Simulation summary

B1 lead sulfide by DFT-r2SCAN => computed band gap 0.70 eV [lab value: band gap 0.41 eV (powder, diffuse reflectance)]
rock-salt zirconium monoboride by DFT-r2SCAN => computed band gap 0.00 eV [lab value: band gap 0 eV (cubic, a metal, no gap)]